{"compound": "SnZrSe2S2", "space_group": "Cmmm, no. 65", "system": "3 + 3 superlattice", "method": "PBEsol", "density [g/cm³]": 4.852, "mean distance to the nearest neighbour [Å]": 2.555, "lattice constant a [Å]": 8.742, "lattice constant b [Å]": 8.795, "lattice constant c [Å]": 11.54, "mean distance from S to its 3 nearest neighbours [Å]": 2.558}
{"compound": "ordered Hf0.5Ti0.5TaNbC3", "space_group": "P3m1, no. 156", "system": "2 + 2 superlattice", "method": "PBEsol", "density [g/cm³]": 10.64, "mean distance to the nearest neighbour [Å]": 2.213, "lattice constant a [Å]": 3.147, "lattice constant c [Å]": 30.77, "mean distance from Hf to its 6 nearest neighbours [Å]": 2.270, "mean distance from Ti to its 6 nearest neighbours [Å]": 2.190}
{"compound": "SnMgSe2", "space_group": "Pm, no. 6", "method": "PBEsol", "density [g/cm³]": 4.541, "mean distance to the nearest neighbour [Å]": 2.618, "lattice constant a [Å]": 4.078, "lattice constant b [Å]": 4.337, "lattice constant c [Å]": 6.519, "β of the conventional cell [°]": 107.3}
{"compound": "rutile TiO2", "method": "PBEsol", "density [g/cm³]": 4.270, "mean distance to the nearest neighbour [Å]": 1.944, "lattice constant a [Å]": 4.594, "lattice constant c [Å]": 2.943, "mean distance from Ti to its 6 nearest neighbours [Å]": 1.955, "observed": "density 4.17 g/cm³ (rutile, given as specific gravity), a = 4.593 Å (rutile)"}
{"compound": "FeCrTe2", "space_group": "Pmmn, no. 59", "system": "2 + 2 superlattice", "method": "PBEsol", "density [g/cm³]": 7.868, "mean distance to the nearest neighbour [Å]": 2.663, "lattice constant a [Å]": 4.038, "lattice constant b [Å]": 5.457, "lattice constant c [Å]": 13.91, "mean distance from Cr to its 8 nearest neighbours [Å]": 2.728}
{"compound": "B2PSb", "space_group": "R3m, no. 160", "method": "PBEsol", "density [g/cm³]": 4.952, "mean distance to the nearest neighbour [Å]": 2.026, "lattice constant a [Å]": 3.452, "lattice constant c [Å]": 16.99, "mean distance from P to its 4 nearest neighbours [Å]": 2.042}
{"compound": "ordered CsNaTe0.5S0.5", "space_group": "P4mm, no. 99", "system": "1 + 1 superlattice", "method": "PBE", "density [g/cm³]": 3.607, "mean distance to the nearest neighbour [Å]": 3.229, "lattice constant a [Å]": 5.085, "lattice constant c [Å]": 8.393, "mean distance from Te to its 4 nearest neighbours [Å]": 3.136, "mean distance from S to its 4 nearest neighbours [Å]": 2.947}
{"compound": "NaAgAuAs", "space_group": "Amm2", "system": "1 + 1 superlattice", "method": "PBE", "density [g/cm³]": 8.137, "mean distance to the nearest neighbour [Å]": 2.695, "lattice constant a [Å]": 5.699, "lattice constant b [Å]": 8.427, "lattice constant c [Å]": 6.846, "mean distance from Na to its 15 nearest neighbours [Å]": 3.270}
{"compound": "SnTiLaNaO6", "space_group": "P4/mmm, no. 123", "system": "2 + 2 superlattice", "method": "PBEsol", "density [g/cm³]": 5.688, "mean distance to the nearest neighbour [Å]": 2.115, "lattice constant a [Å]": 3.940, "lattice constant c [Å]": 15.96, "mean distance from Ti to its 6 nearest neighbours [Å]": 1.959, "mean distance from Sn to its 6 nearest neighbours [Å]": 2.023}
{"compound": "SrPd2Ge2", "space_group": "I4/mmm", "method": "r2SCAN", "density [g/cm³]": 7.430, "mean distance to the nearest neighbour [Å]": 2.696, "lattice constant a [Å]": 4.399, "lattice constant c [Å]": 10.30, "mean distance from Sr to its 16 nearest neighbours [Å]": 3.386, "observed": "a = 4.42, c = 10.104 Å (ThCr2Si2 type, X-ray powder diffraction)"}
{"compound": "ordered In0.5Al0.25Ga0.25N", "space_group": "I-4, no. 82", "system": "3 + 3 superlattice", "method": "PBE", "density [g/cm³]": 5.924, "mean distance to the nearest neighbour [Å]": 1.999, "lattice constant a [Å]": 4.784, "lattice constant c [Å]": 28.10, "mean distance from Al to its 4 nearest neighbours [Å]": 1.915, "mean distance from Ga to its 4 nearest neighbours [Å]": 1.977}
{"compound": "CdHgZn2Se2Te2", "space_group": "Pc", "system": "2 + 2 superlattice", "method": "PBEsol", "density [g/cm³]": 6.328, "mean distance to the nearest neighbour [Å]": 2.535, "lattice constant a [Å]": 7.435, "lattice constant b [Å]": 8.611, "lattice constant c [Å]": 7.452, "β of the conventional cell [°]": 109.5}
{"compound": "LaSiGe", "space_group": "P2/c, no. 13", "system": "2 + 2 superlattice", "method": "PBE", "density [g/cm³]": 5.760, "mean distance to the nearest neighbour [Å]": 2.700, "lattice constant a [Å]": 6.129, "lattice constant b [Å]": 6.137, "lattice constant c [Å]": 7.967, "β of the conventional cell [°]": 112.8}
{"compound": "ordered Zn0.5Cd0.5S0.5Te0.25Se0.25", "space_group": "P-421m, no. 113", "system": "2 + 2 superlattice", "method": "PBEsol", "density [g/cm³]": 5.241, "mean distance to the nearest neighbour [Å]": 2.474, "lattice constant a [Å]": 5.808, "lattice constant c [Å]": 11.77, "mean distance from Cd to its 4 nearest neighbours [Å]": 2.610, "mean distance from Zn to its 4 nearest neighbours [Å]": 2.453}
{"compound": "FeCrCN", "space_group": "P-6m2, no. 187", "system": "3 + 3 superlattice", "method": "PBE", "density [g/cm³]": 5.734, "mean distance to the nearest neighbour [Å]": 1.922, "lattice constant a [Å]": 3.329, "lattice constant c [Å]": 12.12, "mean distance from N to its 4 nearest neighbours [Å]": 1.957, "mean distance from C to its 4 nearest neighbours [Å]": 1.933}
{"compound": "ordered Cd0.5Mg0.25Zn0.25Te", "space_group": "P2221, no. 17", "system": "2 + 2 superlattice", "method": "PBEsol", "density [g/cm³]": 5.298, "mean distance to the nearest neighbour [Å]": 2.718, "lattice constant a [Å]": 6.385, "lattice constant b [Å]": 12.76, "lattice constant c [Å]": 6.348, "mean distance from Zn to its 4 nearest neighbours [Å]": 2.645}
{"compound": "ordered Sc0.5Al0.25In0.25N", "space_group": "Pmma, no. 51", "system": "2 + 2 superlattice", "method": "PBEsol", "density [g/cm³]": 5.429, "mean distance to the nearest neighbour [Å]": 2.116, "lattice constant a [Å]": 4.486, "lattice constant b [Å]": 4.481, "lattice constant c [Å]": 8.757, "mean distance from In to its 6 nearest neighbours [Å]": 2.243}
{"compound": "YLaO3", "space_group": "P-3m1, no. 164", "system": "2 + 2 superlattice", "method": "PBE", "density [g/cm³]": 6.039, "mean distance to the nearest neighbour [Å]": 2.365, "lattice constant a [Å]": 3.815, "lattice constant c [Å]": 12.03, "mean distance from La to its 7 nearest neighbours [Å]": 2.510, "mean distance from Y to its 7 nearest neighbours [Å]": 2.422}
{"compound": "Ba2Ag2BiAs", "space_group": "P-3m1", "system": "2 + 2 superlattice", "method": "PBEsol", "density [g/cm³]": 7.285, "mean distance to the nearest neighbour [Å]": 3.000, "lattice constant a [Å]": 4.759, "lattice constant c [Å]": 18.00, "mean distance from As to its 3 nearest neighbours [Å]": 2.747, "mean distance from Bi to its 3 nearest neighbours [Å]": 2.747}
{"compound": "PdCuNi2Co2", "space_group": "P3m1, no. 156", "system": "1 + 1 superlattice", "method": "PBE", "density [g/cm³]": 9.367, "mean distance to the nearest neighbour [Å]": 2.487, "lattice constant a [Å]": 2.578, "lattice constant c [Å]": 12.48, "mean distance from Cu to its 12 nearest neighbours [Å]": 2.567, "mean distance from Pd to its 12 nearest neighbours [Å]": 2.624}
{"compound": "ordered Zn0.5Cd0.5Se0.5Te0.5", "space_group": "P-4m2, no. 115", "system": "2 + 2 superlattice", "method": "PBEsol", "density [g/cm³]": 5.732, "mean distance to the nearest neighbour [Å]": 2.578, "lattice constant a [Å]": 4.277, "lattice constant c [Å]": 12.18, "mean distance from Cd to its 4 nearest neighbours [Å]": 2.700, "mean distance from Zn to its 4 nearest neighbours [Å]": 2.556}
{"compound": "PdCo", "space_group": "R-3m, no. 166", "system": "2 + 2 superlattice", "method": "PBE", "density [g/cm³]": 10.31, "mean distance to the nearest neighbour [Å]": 2.538, "lattice constant a [Å]": 2.681, "lattice constant c [Å]": 25.68, "mean distance from Pd to its 12 nearest neighbours [Å]": 2.714, "mean distance from Co to its 12 nearest neighbours [Å]": 2.610}
{"compound": "CuLiClBr", "space_group": "Pm, no. 6", "system": "2 + 2 superlattice", "method": "PBEsol", "density [g/cm³]": 3.670, "mean distance to the nearest neighbour [Å]": 2.346, "lattice constant a [Å]": 6.735, "lattice constant b [Å]": 3.903, "lattice constant c [Å]": 12.79, "β of the conventional cell [°]": 90.09}
{"compound": "IrPt", "space_group": "P-3m1", "system": "3 + 3 superlattice", "method": "PBEsol", "density [g/cm³]": 22.11, "mean distance to the nearest neighbour [Å]": 2.709, "lattice constant a [Å]": 2.735, "lattice constant c [Å]": 13.47, "mean distance from Pt to its 12 nearest neighbours [Å]": 2.760, "mean distance from Ir to its 12 nearest neighbours [Å]": 2.720}